First-principles data

| Formula | Space group | Case | experimental value | Theory | Remark | Energy of formation [eV per atom] |
|---|---|---|---|---|---|---|
| BiFe2O | I41/amd, tetragonal | - | - | PBEsol | doubtful | -0.25 |
| Cu4CdS5 | I-4, tetragonal | - | - | MACE-MPA-0 (machine-learned potential) | - | -0.25 |
| Zn3Mg3Se4Te2 | P3m1, trigonal | - | - | HSE06 | - | -1.00 |
| AlHf7C2N2 | Pmm2, orthorhombic | - | - | r²SCAN | - | -0.94 |
| Ti5SSe5Te4 | P3m1, trigonal | - | - | r2SCAN+D3(BJ) | - | -1.13 |
| TiMgH6 | R-3, rhombohedral | - | - | PBEsol | - | 0.14 |
| Ag4Cl2IBr | Ama2, orthorhombic | - | - | LDA | doubtful: it includes the strain energy of another functional's geometry | -0.40 |
| In2Co3 | P-3m1, trigonal | - | - | TM | - | 0.17 |
| Ni3Pt2Co2 | Cmmm, orthorhombic | - | - | r2SCAN-L | doubtful: it includes the strain energy of another functional's geometry | 0.00 |
| YAuOTe | Cmme | - | - | HSE06 | - | -1.95 |
| CuPdAsO | P4/nmm, tetragonal | - | - | r²SCAN | doubtful | -0.36 |
| CdIr7 | Fm-3m, cubic | - | - | rMS-RPBEl | - | 0.18 |
| SO2Cl2 | Fdd2, orthorhombic | - | - | r2SCAN+D3(BJ) | - | -0.89 |
| Hf2Co2SiGe3 | Amm2 | - | - | PBEsol | - | -0.46 |
| Sn2WS6 | C2/m, monoclinic | - | - | PET-OMAD-S (machine-learned potential) | doubtful: it includes the strain energy of another functional's geometry | -0.42 |
| MgCd7S4Se4 | P3m1 | - | - | PBEsol | - | -0.68 |
| KOsOBr4 | C2/m | - | - | MS-PBEl | doubtful: it includes the strain energy of another functional's geometry | -0.68 |
| Ga2Al3BN6 | R3 | - | - | PBEsol+D3(BJ) | doubtful: it includes the strain energy of another functional's geometry | -1.07 |
| CrVB2 | Amm2, orthorhombic | - | - | r2SCAN+rVV10 | doubtful: it includes the strain energy of another functional's geometry | -0.67 |
| γ''-Ni3Nb | I4/mmm, tetragonal | - | Ni3Nb (Pmmn): formation enthalpy -127.2 kJ/mol (powder, calorimetry) | RPA@PBEsol | doubtful: it includes the strain energy of another functional's geometry | -0.28 |
| GaNiO3 | P63/mmc, hexagonal | - | - | WC | doubtful: it includes the strain energy of another functional's geometry | -1.17 |
| GaRe2C | P-6m2, hexagonal | - | - | rev-vdW-DF2 | doubtful: it includes the strain energy of another functional's geometry | 0.18 |
| Lu2MgB6 | P6/mmm, hexagonal | ordered P6/mmm structure with 33% unlike-atom pairs | - | HSE06 | doubtful: it includes the strain energy of another functional's geometry | -0.50 |
| CdBe3S4 | P-43m, cubic | - | - | PET-OMat-S (machine-learned potential) | - | -0.86 |
| SnZn2Co3 | P-3m1, trigonal | - | - | PBEsol | - | -0.06 |
| YPd4Cu2Ga | R-3m | - | - | LDA | doubtful: it includes the strain energy of another functional's geometry | -0.52 |
| BiIn2Au2 | P-3m1, trigonal | - | - | rMS-RPBEl | - | -0.15 |
| BiCuBaS3 | P21/m, monoclinic | - | - | MACE-MPA-0 (machine-learned potential) | - | -0.93 |
| Pd8Zr | I4/mmm, tetragonal | - | - | PBEsol | - | -0.43 |
| GaYCO | P63mc, hexagonal | - | - | SevenNet-l3i5 (machine-learned potential) | - | -1.37 |
| ZnUSr2O6 | Fm-3m, cubic | - | - | PBEsol | - | -2.76 |
| ZnCs2Si | Cmcm, orthorhombic | - | - | PBEsol+D3(BJ) | doubtful: it includes the strain energy of another functional's geometry | -0.01 |